Computed values

## SbFeO3 in R3m, #160, [1-100] axis strained uniaxially by +1.5%
PET-OMat-S (machine-learned potential) results
average volume per atom: 13.9 Å3/atom

## CaFCl in P6_3/mmc, #194, (11-20)-plane biaxial strain: -1%
DFT-PBE results
relative change in the (11-20) interplanar spacing: 0.989 %

## anatase-type ZrO2, (001)-plane biaxial strain: +1%
DFT-PBEsol results
softest optical mode frequency at q = 0 (negative if unstable): 135.8 cm⁻¹
relative permittivity εr (electronic contribution, averaged over directions): 4.488
isotropically averaged refractive index n(λ → ∞): 2.118
birefringence (ne − no): -0.044
lab value: unstrained ZrO2 (baddeleyite, P21/c): size of the birefringence = 0.07 (single crystal, at 589 nm); unstrained ZrO2 (phase not stated): electronic permittivity = 4.8 (from refractive index squared), refractive index = 2.2 (at 633 nm)

## ThSi2 in I4/mmm, #139
DFT-PBEsol results
formation energy from the elements: -0.37 eV/atom
lab value: ThSi2 (phase not stated): formation enthalpy = -42 kcal/mol (298 K)

## rock salt PbTe, P = 1 GPa
DFT-PBEsol results
lattice parameter a: 6.397 Å
ρ: 8.495 g/cm³
average distance from each atom to its closest neighbor: 3.198 Å
shortest Pb nearest-neighbour distance: 3.198 Å
d_max from Pb to its first coordination shell: 3.198 Å
(V − V0)/V0: -2.121 %
lab value: PbTe (Fm-3m): a = 6.461 Å (single crystal, undoped); PbTe (Fm-3m) at ambient pressure: density = 8.16 g/cm³ (300 K)

## NaY2CuS4 in Cmcm, +1.5% uniaxial strain along [001], other dimensions held
DFT-PBEsol results
average distance from each atom to its closest neighbor: 2.539 Å
shortest Y nearest-neighbour distance: 2.687 Å
d_max from Y to its first coordination shell: 2.770 Å

## Ge2HfSnO6 in I4/m, #87
MACE-MPA-0 (machine-learned potential) results
remark: without LO-TO splitting
highest optical phonon frequency at Γ: 781 cm⁻¹

## MgCdZnO3 in P21, -3% biaxial strain in the (001) plane
vdW-DF-C09 results
directionally averaged hole effective mass (harmonic mean): 0.726 m0

## spinel ZnIn2O4 in Fd-3m, +2% uniaxial strain along [111], other dimensions held
DFT-PBE results
E_strained − E_unstrained: 3.336 meV/atom
axial stress under uniaxial loading (tensile positive): 4.356 GPa

## MgZn2O3 in P3m1, P3m1 order with 33% unlike pairs
DFT-PBE results
computed band gap: 1.24 eV
lab value: MgZn2O3 (alloy, P63mc): band gap = 3.99 eV (film, optical transmission)

## In2GaPAs2 in Cm, +2% biaxial strain in the (001) plane
DFT-PBEsol results
d_max from Ga to its first coordination shell: 2.506 Å
relative change in the (001) interplanar spacing: -1.679 %

## ScNbO4 in Pmn2_1, #31, [001] axis strained uniaxially by -3%
hybrid DFT (HSE06) results
computed Eg (direct): 3.800 eV
lab value: unstrained ScNbO4 (monoclinic wolframite-type, P2/c): band gap = 4.8 eV (powder, UV-vis diffuse reflectance)